Calculated properties

[SevenNet-l3i5 (machine-learned potential)] YBaF5 (P4/mmm, tetragonal): average volume per atom = 14.8 Å³/atom
[optB86b-vdW] Ga2NP (Cm): calculated energy band gap = 0.00 eV
[rVV10] PbSnCd2Ge2P2As2 (P1, triclinic), under biaxial strain of +0.8% in the (100) plane: electronic density of states near the Fermi level (within about 0.2 eV) = 0.129 states/eV per atom
[DFT (r2SCAN)] GaAg2Ce (Fm-3m, cubic): ΔE_f = -0.25 eV per atom
[hybrid DFT (HSE06)] CdAgCuSiS2Te2 (C2, monoclinic): ΔE_f = -0.40 eV per atom
[OFR2] strontium disulfide (Immm, orthorhombic): average volume per atom = 25.9 Å³/atom
[DFT (r2SCAN)] Sn4Au2Pd (R-3m, rhombohedral), uniaxially strained by +3% along [0001] (remark: without LO-TO splitting): ω_max(Γ) = 158 1/cm
[GAM] KBaTi2O6 (Fm-3m) (remark: doubtful): aggregate compressional wave velocity V_P = 7.460 km/s, polycrystalline transverse sound velocity = 4.317 km/s, θ_D from the mean sound velocity = 607.3 K
[MACE-MPA-0 (machine-learned potential)] WTiK2N4 (I-4, tetragonal): bulk modulus K = 46 GPa
[optB88-vdW] Hg2LiBSe4 (I-4, tetragonal), under biaxial strain of +1.5% in the (001) plane: average volume per atom = 24.2 Å³/atom
[DFT (LDA)] ordered Cd0.8Zn0.2Te (I-4m2, tetragonal): ΔE_f = -0.36 eV per atom
[DFT (PBEsol)] ordered Mg0.25Hg0.75O (P-43m, cubic): ΔE_f = -0.81 eV per atom
[LAK] Ag2PtHf (I4/mmm, tetragonal), at the lattice parameters of HfPtPd2: electronic density of states near the Fermi level (within about 0.2 eV) = 0.375 states/eV per atom, average band velocity magnitude at E_F = 5.365 10⁵ m/s
[DFT (LDA)] half-Heusler SnCoV (F-43m, cubic) (remark: without LO-TO splitting): ω_max(Γ) = 275 1/cm
[optB88-vdW] RbBr2 (I4/mmm, tetragonal): average volume per atom = 38.9 Å³/atom
[PET-OMat-S (machine-learned potential)] BiIn2LiS2 (I-4m2, tetragonal): bulk modulus K = 31 GPa
[PET-OMat-S+D3(BJ) (machine-learned potential)] cubic Na3Sb (Fm-3m): average volume per atom = 24.8 Å³/atom [experiment: Na3Sb (P63/mmc): volume = 29.48 Å³/atom (diffraction)]
[GFN1-xTB (tight binding)] In6NP4As (P3m1, trigonal), at 1 gigapascals: lowest zone-center optical phonon frequency (negative if imaginary) = 11.92 1/cm
[r2SCAN+rVV10] Ga2Ru (Fddd, orthorhombic), under biaxial strain of +2.25% in the (001) plane, other dimensions fixed: calculated minimum direct band gap = 1.118 eV
[DFT (r2SCAN)] InLaTe2 (R3m, rhombohedral), uniaxially strained by +2% along [11-20]: lowest zone-center optical phonon frequency (negative if imaginary) = 40.86 1/cm, average electronic part of the relative permittivity = 9.411, mean long-wavelength refractive index = 3.068
[AM05] PtK2S2 (Cmc2_1, orthorhombic): average volume per atom = 24.7 Å³/atom [experiment: PtK2S2 (Immm): volume = 23.82 Å³/atom (diffraction)]
[DFT (PBEsol)] monoclinic hafnium dioxide, under biaxial strain of +1% in the (010) plane: lowest zone-center optical phonon frequency (negative if imaginary) = 106.6 1/cm, Tr(κ_L)/3 at 300 K = 11.57 W m-1 K-1, direction-averaged lattice contribution to the thermal conductivity at 300 K with every element isotopically pure = 11.61 W m-1 K-1 [experiment: unstrained HfO2 (monoclinic, P21/c): thermal conductivity = 1.14 W/(m K)]
[HSE06+D3] chlorine (P2_1/c, monoclinic), at 3 gigapascals: calculated energy band gap = 4.08 eV
[DFT (PBEsol)] ScTlSnBr6 (P312): m_h* (harmonic average over directions) = 2.280 m0, Voigt–Reuss–Hill shear modulus = 4.82 GPa, VRH-averaged elastic modulus E = 13.13 GPa, single-crystal elastic constant C11 = 30.63 GPa, single-crystal elastic constant C12 = 22.30 GPa
[DFT (r2SCAN)] Ga6ZnAg (P4/mmm, tetragonal): electronic density of states near the Fermi level (within about 0.2 eV) = 0.318 states/eV per atom
[PET-OMat-S (machine-learned potential)] Pd4VTa3 (I4mm, tetragonal): polycrystalline transverse sound velocity = 1.922 km/s, θ_D from the mean sound velocity = 255.6 K
[r2SCAN+D3(BJ)] ordered Hf0.5Zr0.5SnSe4 (P-1, triclinic): avg. distance from Hf to its 6 NNs = 2.683 angstrom
[DFT (r2SCAN)] Li2PdGa (F-43m): average volume per atom = 13.8 Å³/atom
[hybrid DFT (HSE06)] ordered Mg0.4Zn0.6S0.8Te0.2 (R3m, rhombohedral): calculated minimum direct band gap = 1.154 eV
[DFT (PBEsol)] tin (Cmcm, orthorhombic): polycrystalline transverse sound velocity = 1.841 km/s, θ_D from the mean sound velocity = 182.5 K [experiment: Sn (I41/amd): transverse speed of sound = 1.67 km/s (293 K, isotropic solid); Sn (β, white, I41/amd): Debye temperature = 196 K (0 K)]
[r2SCAN+D3(BJ)] PtPdSr2O6 (P312, trigonal): static dielectric constant κ = 10.3
[DFT (LDA)] Sr3As2 (P-3m1): bulk modulus K = 41 GPa